1. orthorhombic VNbO₄ (Cmmm): LDA formation energy from the elements -2.81 eV/atom
2. pyrophanite (manganese titanate), +2% uniaxial deformation along [0001]: rigid-ion Morse (force field) average volume per atom 11.4 Å^3/atom [expt.: unstrained MnTiO3 (R-3): volume = 10.89 Å³/atom (diffraction)]
3. orthorhombic ordered In₀.₅Al₀.₅As₀.₇₅P₀.₂₅ (Amm2): PET-OMat-S (machine-learned potential) average volume per atom 25.6 Å^3/atom
4. monoclinic ordered Ga₀.₄Al₀.₆P₀.₆As₀.₄ (Cm), -4.5% biaxial strain parallel to (100): GFN1-xTB (tight binding) average volume per atom 20.8 Å^3/atom
5. monoclinic ordered Sn₀.₅Ge₀.₅C (Cm), +1% biaxial strain parallel to (001): HSE06@PBE calculated energy band gap 2.66 eV
6. tetragonal MgVPCl (P4/mmm), -1.5% biaxial strain parallel to (001): PBE (remark: doubtful) near-Fermi-level density of states (DOS, window half-width ≈ 0.4 eV) 0.634 states/eV per atom
7. tetragonal SnCdSSe (P4/mmm): LDA formation energy from the elements -0.45 eV/atom
8. trigonal ordered Ge₀.₅Si₂Sn₀.₅C₂ (P3m1), -1.6% biaxial strain parallel to (112̄0): PBE strain component in the direction normal to (112̄0) 1.370 %
9. orthorhombic potassium monofluorophosphate (Pnma): PBEsol average volume per atom 16.2 Å^3/atom [expt.: volume = 16.29 Å³/atom (diffraction)]
10. orthorhombic sodium niobate (Amm2): PBE0@PBE calculated energy band gap 4.59 eV [expt.: NaNbO3 (Pbcm): optical gap = 3.5 eV (at an unstated temperature, by electron energy-loss spectroscopy, on a polycrystal)]
11. monoclinic sodium azide (C2/m), at a pressure of 4.5 GPa: PBEsol frequency of the lowest Γ-point optical mode (negative values denote imaginary frequencies) 174.0 cm⁻¹, average high-frequency dielectric constant 2.637, zero-frequency electronic refractive index (directional average) 1.624 [expt.: NaN3 (R-3m) at ambient pressure: electronic permittivity = 2.2, refractive index = 1.52 (along c)]
12. monoclinic ordered Hf₀.₇₅Ti₀.₂₅N (P2₁/m), +2.4% biaxial strain parallel to (100): PBEsol near-Fermi-level density of states (DOS, window half-width ≈ 0.4 eV) 0.332 states/eV per atom, energy relative to the unstrained structure 20.44 meV per atom, direction-averaged in-plane stress σ_ip (positive for tension) 12.32 GPa
13. tetragonal EuBi₃ (P4/mmm), at the lattice parameters of EuSn₃: PBEsol mean nearest-neighbor separation 3.309 Å, mean distance d_avg of the 12 nearest atoms from the Bi site 3.310 Å
14. rhombohedral YAgOTe (R3m): SevenNet-0 (machine-learned potential) average volume per atom 20.8 Å^3/atom
15. tetragonal Ca₂ScNbO₆ (P4/mmm): GW (G0W0 from PBE) calculated E_g^dir 2.949 eV
16. tetragonal calcium copper oxychloride (I4/mmm), +1.2% biaxial strain parallel to (001): PBE+D4 near-Fermi-level density of states (DOS, window half-width ≈ 0.2 eV) 0.133 states/eV per atom
17. trigonal PbSi₃C₃Sn (P3m1), +1.6% biaxial strain in (0001), no Poisson relaxation: r²SCAN+rVV10 energy relative to the unstrained structure 9.467 meV per atom, direction-averaged in-plane stress σ_ip (positive for tension) 6.155 GPa
18. tetragonal scandium niobate (P4̄m2): HSE06 calculated E_g^dir 3.362 eV [expt.: ScNbO4 (P2/c): optical gap = 4.8 eV (from a fit with excitons, not a Tauc plot, at room temperature, by diffuse reflectance, on a powder)]
19. cubic perovskite cesium cadmium fluoride (Pm3̄m), -1% biaxial strain parallel to (001): revPBE calculated energy band gap 3.60 eV
20. InAlN2 (P3m1), at 6 GPa: revPBE calculated energy band gap 1.07 eV [expt.: Al0.5In0.5N (alloy, wurtzite, P63mc): optical gap = 2.56 eV (film, sputtered on sapphire, degenerate n-type 10^20-10^21 cm-3, Burstein-Moss shifted)]
21. SiGe (Ama2), +1.6% uniaxial strain along [100]: r²SCAN average volume per atom 21.5 Å^3/atom
22. monoclinic ordered Al₀.₂₅In₀.₇₅N (Cm), -0.75% biaxial strain parallel to (010): r²SCAN unit cell dimension a 12.51 Å, unit-cell parameter b 3.446 Å, unit cell dimension c 5.911 Å, mass per unit volume 6.301 g/cm^3, mean nearest-neighbor separation 2.015 Å, minimum distance from N to its nearest neighbors 1.900 Å
23. α-tin, at a pressure of 6 GPa: PBEsol D(E_F) 0.016 states/eV per atom
24. 4H-ZnS (P63mc), +0.5% biaxial strain in the (0001) plane: LDA effective mass of electrons 0.17 m₀ [expt.: unstrained ZnS (hexagonal (C6v)): electron mass = 0.28 m_e (single crystal)]
25. trigonal BAlAsBi (P3m1), at the lattice parameters of BAlAsSb: PBEsol calculated E_g^dir 0.317 eV
26. MnFeNi (P3m1): PBE average volume per atom 10.6 Å^3/atom
27. orthorhombic ordered ZnS₀.₅Se₀.₅ (Pmn2₁), +1.6% biaxial strain parallel to (010): PBEsol frequency of the lowest Γ-point optical mode (negative values denote imaginary frequencies) 57.71 cm⁻¹, average high-frequency dielectric constant 6.670, zero-frequency electronic refractive index (directional average) 2.583
28. rhombohedral Mg₂TiSiO₆ (R3): GW (G0W0 from PBEsol) calculated energy band gap 5.97 eV
29. InTe (R3m), on the lattice of InSe: PBE+D3 (remark: without LO-TO splitting) highest-frequency Γ mode without LO–TO splitting 239 cm⁻¹
30. hexagonal ordered Ge₁.₅Si₁.₅N₄ (P6̄), -1% uniaxial deformation along [112̄0]: PBEsol average volume per atom 11.3 Å^3/atom
31. Sr2TiSnO6 (P4mm), +1.5% biaxial strain in the (001) plane: RPBE calculated energy band gap 3.05 eV
32. monoclinic Al₂Cu (C2/m), -1% biaxial strain parallel to (001): PBEsol calculated energy band gap 0.00 eV [expt.: unstrained Al2Cu (Al2Cu type, I4/mcm): band gap = 0 eV (a metal, no gap)]